First-principles data

- cubic barium zirconium oxide: GW (G₀W₀@PBE) theoretical smallest valence-to-conduction band gap at the same k-point 4.769 eV [observed: smallest direct gap 4.86 eV (cubic perovskite, UV-visible transmittance)]
- alpha-lithium aluminium oxide (space group R-3m), (0001) in-plane biaxial strain of +1.2%: HSE06@PBE theoretical smallest valence-to-conduction band gap at the same k-point 8.103 eV
- CdO6Sn2Zn (space group R3), -1.5% uniaxial strain parallel to [11-20]: DFT (LDA) theoretical smallest valence-to-conduction band gap at the same k-point 1.296 eV
- Hf2O8TiZr (space group P-42m), (001) in-plane biaxial strain of -1%: DFT-HSE06 theoretical smallest valence-to-conduction band gap at the same k-point 5.251 eV
- 3R graphite (carbon), relaxed from C2/m: DFT (LDA) (remark: doubtful: the gap is so narrow that the bands may be crossed or inverted) theoretical smallest valence-to-conduction band gap at the same k-point 0.023 eV [observed: C (diamond, Fd-3m): smallest direct gap 7.3 eV (298 K)]
- hafnium zirconate (HfZrO4) (space group P-4m2), (001) in-plane biaxial strain of +0.5%: DFT-PBE theoretical smallest valence-to-conduction band gap at the same k-point 4.294 eV
- Pb2S3TeZn2 (space group P3m1): DFT-HSE06 theoretical smallest valence-to-conduction band gap at the same k-point 2.103 eV
- gallium mononitride (GaN): GW (G₀W₀@PBEsol) theoretical smallest valence-to-conduction band gap at the same k-point 2.767 eV [observed: band gap 3.5 eV (wurtzite, 300 K)]